Calculated properties

Q: What does rev-vdW-DF2 give for a sheet of WMo2S6 (+4.5% biaxial strain in its plane)?
A: The calculated band gap is 0.7 eV.

Task: estimate the hybrid DFT (HSE06) result for Ga2B2N3As in P3m1 (at 4 GPa).
Answer: density of states within about 0.2 eV of the Fermi level 0.183 states/eV per atom

Task: estimate the TM result for LiO in F-43m.
Answer: volume 10 Å³ per atom
When LiO (P63/mmc) is measured, the volume is 8.37 Å³/atom (diffraction).

Task: estimate the r²SCAN+D3(BJ) result for W<sub>3</sub>TaSe<sub>8</sub> in Imm2, No. 44 (+0.5% axial strain in the [100] direction).
Answer: lattice constant a 3.357 Å, lattice constant b 25.89 Å, lattice constant c 5.778 Å, density 9.020 g/cm³, mean distance to the nearest neighbour 2.538 Å and shortest distance from W to its first shell of neighbours 2.528 Å

Task: estimate the hybrid DFT (HSE06) result for MnTiO3 in Pnma (remark: not the ground state).
Answer: calculated band gap 2.5 eV

Q: What does DFT-PBEsol give for TaZr<sub>2</sub>Ge<sub>6</sub> in C222, No. 21?
A: The volume is 17 Å³ per atom.

Q: What does DFT (r2SCAN) give for GaCoSc<sub>3</sub> in P6<sub>3</sub>/mmc, No. 194?
A: The volume is 20 Å³ per atom.

Q: What does MS-PBEl give for silver gallium ditelluride (AgGaTe<sub>2</sub>) in I-42d, No. 122 ((001) in-plane biaxial strain of +0.5%)?
A: The hole mass (harmonic mean over directions) is 0.118 m_e.